SevenNet-0 (machine-learned potential) run on LiCu3 [Pm-3m], +3.6% shear strain between [110] and [001] (remark: without LO-TO splitting) finished: highest-frequency Γ mode without LO–TO splitting = 455 cm-1
DFT-PBEsol run on Ba2IrZnO6 (barium iridium zinc oxide) [Fm-3m, cubic], external pressure of 6 GPa (remark: not the ground state; without LO-TO splitting) finished: highest-frequency Γ mode without LO–TO splitting = 765 cm-1
DFT-PBEsol run on InAl4PAs4 [R3m, rhombohedral], +1.5% axial strain along [0001] at fixed cross-section (remark: without LO-TO splitting) finished: highest-frequency Γ mode without LO–TO splitting = 418 cm-1
SevenNet-0 (machine-learned potential) run on Hf2IrSi2 (hafnium iridium silicide) [Immm, orthorhombic] (remark: without LO-TO splitting) finished: highest-frequency Γ mode without LO–TO splitting = 390 cm-1
EAM (force field) run on intermetallic PdNi2Al [P4/mmm, tetragonal], -1.5% uniaxial strain parallel to [001] (remark: without LO-TO splitting) finished: highest-frequency Γ mode without LO–TO splitting = 301 cm-1
MACE-MPA-0 (machine-learned potential) run on Ba2OsBiO6 (barium osmium bismuth oxide) [R-3, rhombohedral] (remark: not the ground state; without LO-TO splitting) finished: highest-frequency Γ mode without LO–TO splitting = 664 cm-1
DFT-PBEsol run on KO (potassium oxide) [P-62m, hexagonal] (remark: without LO-TO splitting) finished: highest-frequency Γ mode without LO–TO splitting = 860 cm-1; vs measured: KO (Cmce): highest zone-centre phonon 762 cm⁻¹ (powder, Raman)
r²SCAN+D3(BJ) run on VTe2 (vanadium telluride) [P-3m1, trigonal], [1-100]–[0001] shear strain: +1.2% (remark: doubtful: the cells may be in different spin or electronic states, so their differences needn't come from the stated change; without LO-TO splitting) finished: highest-frequency Γ mode without LO–TO splitting = 265 cm-1
DFT-PBEsol run on AsNbO4 [Cmc21] (remark: without LO-TO splitting) finished: highest-frequency Γ mode without LO–TO splitting = 880 cm-1
DFT-PBEsol run on NbV2Rh3 [P4/mmm] (remark: without LO-TO splitting) finished: highest-frequency Γ mode without LO–TO splitting = 282 cm-1
rigid-ion Morse (force field) run on ScZn3AlO6 (scandium zinc aluminum oxide) [R3m, rhombohedral] (remark: without LO-TO splitting) finished: highest-frequency Γ mode without LO–TO splitting = 788 cm-1
optB86b-vdW run on BSi2As [I-42d, tetragonal], +1.5% equibiaxial strain in (001) (remark: without LO-TO splitting) finished: highest-frequency Γ mode without LO–TO splitting = 711 cm-1
PET-MAD-S 1.6 (machine-learned potential) run on SbAlPAs [P-4m2] (remark: without LO-TO splitting) finished: highest-frequency Γ mode without LO–TO splitting = 382 cm-1
DFT-PBEsol run on CsBrF [I4/mmm] (remark: without LO-TO splitting) finished: highest-frequency Γ mode without LO–TO splitting = 285 cm-1
HSE12s run on Heusler NbNi2Ga [Fm-3m] (remark: without LO-TO splitting) finished: highest-frequency Γ mode without LO–TO splitting = 210 cm-1
DFT-r2SCAN run on half-Heusler VCoGe (remark: without LO-TO splitting) finished: highest-frequency Γ mode without LO–TO splitting = 302 cm-1
DFT-r2SCAN run on HfO2 (hafnium oxide) [P4_2/nmc, tetragonal], +1% uniaxial strain parallel to [110] (remark: without LO-TO splitting) finished: highest-frequency Γ mode without LO–TO splitting = 668 cm-1; vs measured: unstrained HfO2 (P21/c): highest zone-centre phonon 773 cm⁻¹ (Raman scattering)
DFT-PBEsol run on FeSi2 [P4/mmm] (remark: without LO-TO splitting) finished: highest-frequency Γ mode without LO–TO splitting = 554 cm-1
rigid-ion Morse (force field) run on thortveitite-type Sc2Ge2O7 [C2/m], +1.5% biaxial strain in the (100) plane, other dimensions held (remark: without LO-TO splitting) finished: highest-frequency Γ mode without LO–TO splitting = 1027 cm-1
DFT-r2SCAN run on hexagonal close-packed Ti, +0.5% uniaxial strain parallel to [11-20] (remark: without LO-TO splitting) finished: highest-frequency Γ mode without LO–TO splitting = 170 cm-1
HSE12 run on NbRh3 [Pm-3m], +3% biaxial strain in the (110) plane (remark: without LO-TO splitting) finished: highest-frequency Γ mode without LO–TO splitting = 251 cm-1
SevenNet-0 (machine-learned potential) run on Ba2TlSbO6 [I4/m, tetragonal] (remark: without LO-TO splitting) finished: highest-frequency Γ mode without LO–TO splitting = 661 cm-1
GAM run on intermetallic BaAgBi [P6_3/mmc, hexagonal] (remark: without LO-TO splitting) finished: highest-frequency Γ mode without LO–TO splitting = 98 cm-1
DFT-PBEsol run on Sn2Ge5Si [P3m1, trigonal] (remark: without LO-TO splitting) finished: highest-frequency Γ mode without LO–TO splitting = 372 cm-1
DFT-PBEsol run on CsYBiH (cesium yttrium bismuth hydride) [P3m1, trigonal] (remark: without LO-TO splitting) finished: highest-frequency Γ mode without LO–TO splitting = 1239 cm-1
DFT-PBEsol run on BaS3 (barium sulfide) [Aea2, orthorhombic] (remark: without LO-TO splitting) finished: highest-frequency Γ mode without LO–TO splitting = 470 cm-1
DFT-HSE06 run on chalcopyrite CuAlSe2 [I-42d, tetragonal] (remark: without LO-TO splitting) finished: highest-frequency Γ mode without LO–TO splitting = 370 cm-1
DFT-HSE06 run on intermetallic TaAu5 [C2/m, monoclinic], +3% equibiaxial strain in (001) (remark: without LO-TO splitting) finished: highest-frequency Γ mode without LO–TO splitting = 147 cm-1
MACE-MPA-0 (machine-learned potential) run on MgGe3S2Se2 [R-3m] (remark: without LO-TO splitting) finished: highest-frequency Γ mode without LO–TO splitting = 255 cm-1
DFT-PBEsol run on MgSiO3 post-perovskite [Cmcm, orthorhombic], -1% uniaxial strain parallel to [010] (remark: without LO-TO splitting) finished: highest-frequency Γ mode without LO–TO splitting = 803 cm-1; vs measured: unstrained MgSiO3 (R-3): highest zone-centre phonon 802 cm⁻¹ (powder, 293 K, Raman spectroscopy)
PET-OMat-S (machine-learned potential) run on intermetallic Zr2Ir [I4/mcm, tetragonal], [100]–[001] shear strain: +4.5% (remark: without LO-TO splitting) finished: highest-frequency Γ mode without LO–TO splitting = 193 cm-1
SevenNet-l3i5 (machine-learned potential) run on TlTaF6 (thallium tantalum fluoride) [R-3m, rhombohedral] (remark: without LO-TO splitting) finished: highest-frequency Γ mode without LO–TO splitting = 657 cm-1